Computed values

| crystal | symmetry | experiment | theory | remark | formation enthalpy [eV per atom] |
|---|---|---|---|---|---|
| monoclinic Rb4PdPtSe4 | C2/m | - | SevenNet-l3i5 (machine-learned potential) | - | -0.90 |
| orthorhombic Nb5Al | Cmmm | - | hybrid DFT (HSE06) | doubtful: it includes the strain energy of another functional's geometry | -0.15 |
| LiYS2 | I41/amd | - | hybrid DFT (HSE06) | - | -2.06 |
| cubic Y2CuAu | Fm-3m | - | DFT (PBEsol) | - | -0.55 |
| tetragonal TaW2N3 | P4/mmm | - | DFT (PBEsol) | - | -0.68 |
| Bi2O2Se | Immm | Bi2O2Se (I4/mmm): formation enthalpy = -438 kJ/mol, or -0.907 eV per atom (give or take 0.035, at 298 K, from decomposition pressures) | DFT (r2SCAN) | - | -0.90 |
| tetragonal Mo3Sn | P4/mmm | - | DFT (r2SCAN) | - | 0.29 |
| tetragonal gallium orthoniobate | I-4m2 | - | RPA@r²SCAN | - | -2.42 |